Calculations on a nanosheet of Ta2MnS6 in C2/m, monoclinic (1 ML) with r²SCAN+D3(BJ) yield a work function of 5.36 eV.
Calculations on a tungsten-for-niobium substitution (3-fold site) in CuNb2CS2 in P3m1, trigonal (1-in-8 replacement) with HSE yield a substitution energy of 2.07 eV.
With vdW-DF2, we obtain for Y substituting for La (site 2 of 2) in La6IrCoPt2 in R3 (1 in 24) a density of states within about 0.4 eV of the Fermi level of 0.819 states/eV per atom.
Calculations on Ru3CoEu2Si4 in C222, orthorhombic with GGA-PBEsol yield a net moment of 1.35 μB/atom.
Calculations on the (001) surface of PdTa4 in Fmmm, orthorhombic (11.1 Å slab) with r²SCAN yield a work function of 4.98 eV.
Calculations on Ag substituting for Sn in SnZrCl6 in R-3 (1 in 4) with HSE (remark: doubtful: it includes the strain energy of another functional's geometry) yield a substitution energy of 2.50 eV.
Calculations on a (10-10) film of Ti3Nb3GeSi2 (about 12 Å thick (on the ordered crystal's own axes), with Sn for the outermost Si) with HSE yield a density of states within about 0.2 eV of the Fermi level of 0.482 states/eV per atom.
In experiments on Hg3AsS4Br (P63mc), the optical gap is 2.43 eV (taken as an indirect gap, at room temperature, from a Tauc plot of absorption, on a single crystal). Calculations on a thallium-for-mercury substitution in Hg3AsS4Br in P6_3mc, hexagonal (1-in-12 replacement) with HSE yield a computed widest gap near the Fermi level of 1.017 eV and a computed gap between filled and empty levels of 0.000 eV.
With GLLB-SC, we obtain for Ba2SH2 in P-3m1, trigonal a computed band gap of 4.83 eV.
Calculations on the (11-20) surface of CuO2Br in R-3m, rhombohedral (4.7 Å slab) with r²SCAN (remark: doubtful) yield a work function of 5.91 eV.
Calculations on the (100) surface of AgSr8 in I4/mmm, tetragonal (20.5 Å slab) with r²SCAN yield a work function of 2.59 eV.
Calculations on neutral selenium on the sulfur site (site 1 of 3) in Cd6S5Se in R3, rhombohedral (24-atom supercell, referenced to the pure elements) with r²SCAN+D3(BJ)-ATM yield a defect formation energy of 0.25 eV.
With HSE12s, we obtain for the (100) surface of Pd7Cu5 in C2/m (10.8 Å film) a computed band gap of 0.00 eV.
With rMGGAC, we obtain for BeHg2PbS4 in P-42m a reflectance at 589 nm of 24.65 %, a refractive index at 589 nm of 2.852, an extinction coefficient at 589 nm of 0.550, a refractive index at 193 nm of 1.734 and an extinction coefficient at 193 nm of 1.392.
With r²SCAN, we obtain for the (11-20) surface of BiScSr2O6 in R-3, rhombohedral (8.7 Å slab) an ionization energy of 6.13 eV.
Calculations on the (0001) surface of Mg8ScPt6 in R-3 (10.8 Å film) with r²SCAN yield a surface energy of 0.99 J/m2.
With LAK, we obtain for a niobium-for-tungsten substitution in WV4Ti in F-43m, cubic (1-in-4 replacement) (remark: doubtful: it includes the strain energy of another functional's geometry) a substitution energy of 0.26 eV.
Calculations on a neutral niobium vacancy (site 1 of 2) in WNb2TaSe8 in Pmm2, orthorhombic (48-atom supercell) with r²SCAN+D3(BJ) yield a density of states within about 0.4 eV of the Fermi level of 0.441 states/eV per atom.
Calculations on the neutral lithium self-interstitial in PdLi2Br6 in P-31m, trigonal (27-atom supercell) with rVV10 yield a net spin moment of the cell of 1 μB and a largest spin moment on one atom of 0.151 μB.
Calculations on a tin-for-indium substitution in In2La6NO in Fm-3m, cubic (1-in-8 replacement) with OFR2 (remark: doubtful: it includes the strain energy of another functional's geometry) yield a substitution energy of -0.70 eV.
Calculations on the (100) surface of Zn2SnSb2 in I4cm, tetragonal (12.5 Å slab) with HSE yield a density of states within about 0.2 eV of the Fermi level of 0.267 states/eV per atom.
With r²SCAN, we obtain for Pb substituting for Al in PtPd2Al in Fmmm (1 in 8) a density of states within about 0.4 eV of the Fermi level of 0.531 states/eV per atom.
Calculations on the (110) surface of CuZrHf4 in P4/mmm, tetragonal (8.8 Å slab) with GGA-PBEsol yield a density of states within about 0.2 eV of the Fermi level of 1.326 states/eV per atom.
Calculations on a (100) film of HfGeTe (about 10 Å thick, with Pb for the outermost Ge) with vdW-DF3-opt2 yield a work function of 4.43 eV.
Calculations on Pd2RbCs3H4 in Amm2, orthorhombic with r²SCAN (remark: doubtful) yield a hole mass (harmonic mean over directions) of 3.272 m_e.
With DFT-LDA, we obtain for the (010) surface of Sn5In2 in Immm, orthorhombic (11.2 Å slab) a work function of 4.17 eV.
With HSE03, we obtain for the (10-11) surface of Hf3N4 in R-3m (14.6 Å film) an ionization energy of 5.75 eV.
Calculations on MgTiTa in P4/nmm with vdW-DF3-opt1 yield an energy of formation of 0.07 eV/atom.
With PET-OMat-S (machine-learned potential), we obtain for MnPdSrGe2 in I-4m2, tetragonal (remark: without LO-TO splitting) a top optical phonon of 241 cm-1.
With TPSSh, we obtain for SnSi2O6 in C222 (remark: doubtful: it includes the strain energy of another functional's geometry) an energy of mixing from SiO2 and SnO2 in the P6222 structure of 3.634 meV/atom.
Calculations on Al3V2 in P4_132, cubic with GGA-PBEsol yield a density of states within about 0.4 eV of the Fermi level of 0.964 states/eV per atom, a shear modulus (Hill average) of 59.27 GPa, a Young's modulus (Hill average) of 154.6 GPa, an elastic constant C11 of 204.2 GPa, an elastic constant C12 of 94.84 GPa and an elastic constant C44 of 62.55 GPa.
With HLE17, we obtain for PdTeSe in P2_1/m, monoclinic a density of states within about 0.2 eV of the Fermi level of 0.486 states/eV per atom.